Computed values

Compound; Symmetry; System; experimental value; Functional; Remark; Result
Ga1 Mg1 O4 Sc1; #160; -; -; SevenNet-0 (machine-learned potential); without LO-TO splitting; maximum zone-center phonon frequency (no LO-TO splitting) 642 1/cm
T′-phase La2CuO4; -; +1.5% uniaxial strain along [100]; unstrained La2CuO4 (Cmce): volume 13.63 Å³/atom (diffraction); PBE+D3; -; cell volume per atom 14.6 Å3/atom